First-principles data

| crystal | symmetry | case | method | result | experiment |
|---|---|---|---|---|---|
| ordered TiS1.5Te0.5 | P3m1 | - | optB88-vdW | D(E) averaged from about 0.2 eV below to about 0.2 eV above E_F 0.384 states/eV per atom | - |
| CrPd2Ag6 | C2/m | - | r2SCAN meta-GGA | D(E) averaged from about 0.2 eV below to about 0.2 eV above E_F 0.359 states/eV per atom; spin polarization near E_F 24.13 %; max. atomic spin moment m_s 3.868 μB | - |
| P | P2/m | - | HSE06+D3(BJ) | bulk modulus 40 GPa | P (A17 orthorhombic, Cmce): bulk modulus = 29.8 GPa (300 K, high-pressure powder XRD in diamond anvil cell) |
| Na2TlAsO4 | I-42m | - | LAK | computed electronic band gap 3.7 eV | - |
| Mg2AsBiO6 | R3 | - | MACE-MPA-0 (machine-learned potential) | mean atomic volume 12 Å^3/atom | - |
| TaNiB | Cmcm | external pressure of 4 GPa | HSE06 hybrid DFT | D(E) averaged from about 0.2 eV below to about 0.2 eV above E_F 0.233 states/eV per atom | - |
| tungsten disulfide (WS2) | P-6m2 | external pressure of 4.5 GPa | mTASK | average electron effective mass 0.58 m₀ | - |
| Mg3TaO4 | Cmmm | - | DFT (PBEsol) | D(E) averaged from about 0.2 eV below to about 0.2 eV above E_F 0.300 states/eV per atom | - |